Calculated properties

Formula	Symmetry	Case	Method	Theoretical energy band gap [eV]	measured
AuS2TaO7	Cmcm	on the lattice of AgS2TaO7	HSE06+D3(BJ)	2.88	-
Mn3Pt	P-4m2, No. 115	-	WC	0.00	Mn3Pt (cubic L1_2, Pm-3m): band gap 0 eV (metallic, no gap)
FeLaSi3	I4mm, No. 107	-4.5% axial strain along [110] at fixed cross-section	HSE06 hybrid DFT	0.00	-
FeNb2S6	Cm	+1.6% uniaxial strain along [010]	r2SCAN+rVV10	1.24	-